Computed values

Calculations on Nb2Mo5Co (Pmmm) with HSE06 yield a volume of 15.5 Å³/atom. With rVV10, we obtain for cubic Ge2 O6 Pb1 Sr1 (Fm$\bar{3}$m) (+1.5% uniaxial strain along [111]) a volume of 12.0 Å³/atom. With MACE-MPA-0 (machine-learned potential), we obtain for tetragonal Ca1 N1 Ni1 (P4/mmm) a volume of 14.9 Å³/atom. Measurements on Ca1 N1 Ni1 (P42/mmc) find a volume of 14.98 Å³/atom (diffraction). Calculations on tetragonal Fe2 O9 Ru1 Sr3 (P4/mmm) with PBEsol (remark: doubtful) yield a volume of 11.3 Å³/atom. With N12, we obtain for tetragonal Bi2 Mn1 Sr1 (I$\bar{4}$m2) (at 3 GPa) a volume of 26.0 Å³/atom. In the lab, Bi2 Mn1 Sr1 (I4/mmm) at ambient pressure shows a volume of 30.32 Å³/atom (diffraction). Calculations on spinel CdAl2O4 (Fd-3m) (at 4 GPa) with HSE06 yield a volume of 10.3 Å³/atom. Calculations on Mg5HgSTe5 (Pmm2) with r2SCAN (remark: doubtful: two programs disagree under PBEsol) yield a volume of 31.8 Å³/atom. With PBEsol, we obtain for Ce2CoNiN (P4/mmm) a volume of 16.7 Å³/atom. Calculations on monoclinic Cu7 Pd3 (C2/m) with PBEsol yield a volume of 12.4 Å³/atom. Calculations on rhombohedral Ca1 Ge1 H6 (R$\bar{3}$) with SevenNet-l3i5 (machine-learned potential) yield a volume of 11.2 Å³/atom. Calculations on tetragonal Ag1 Gd1 Mg2 (I4/mmm) with r2SCAN yield a volume of 22.0 Å³/atom. Calculations on Co4RhNiAl6 (Imm2) (+0.5% uniaxial strain along [001]) with PET-OMat-S (machine-learned potential) yield a volume of 12.1 Å³/atom. With rev-vdW-DF2, we obtain for monoclinic Hf1 S3 Se1 Ti1 (Pm) a volume of 21.1 Å³/atom. With LDA, we obtain for tetragonal Cu3 Hg5 (P4/mmm) (remark: doubtful: it relaxed to a cell whose proportions differ from the given one's by over 8%) a volume of 16.7 Å³/atom. With PET-OMat-S (machine-learned potential), we obtain for cubic Ir4 Mg1 Sc1 (F$\bar{4}$3m) a volume of 16.8 Å³/atom. With HSE06, we obtain for orthorhombic Ga2 Se1 Te2 (Imm2) (+1.5% uniaxial strain along [100]) a volume of 30.6 Å³/atom. With r2SCAN, we obtain for Ga5P3As2 (C2) a volume of 21.2 Å³/atom. With MACE-MPA-0 (machine-learned potential), we obtain for tetragonal Al1 Ga1 Nb2 Zr2 (I4mm) a volume of 19.5 Å³/atom. With MACE-MPA-0 (machine-learned potential), we obtain for Hf2Ni3Cu3 (R32) a volume of 13.8 Å³/atom. With HSE06, we obtain for orthorhombic Sn2 Ta1 (Fddd) a volume of 22.2 Å³/atom. In the lab, it shows a volume of 22.04 Å³/atom (diffraction). With r2SCAN+rVV10, we obtain for monoclinic Al5 Ni1 Ru4 (C2/m) a volume of 12.9 Å³/atom. With mBEEF, we obtain for orthorhombic Ag1 Al1 Cu1 Ni1 (Pmmm) (+3% biaxial strain in the (001) plane) a volume of 13.2 Å³/atom. With PBEsol, we obtain for trigonal Co2 Sb2 Zr1 (P$\bar{3}$m1) (at 6 GPa) a volume of 17.1 Å³/atom. With r2SCAN, we obtain for orthorhombic Al2 Co1 Nb1 Ru2 (Pmma) a volume of 13.7 Å³/atom.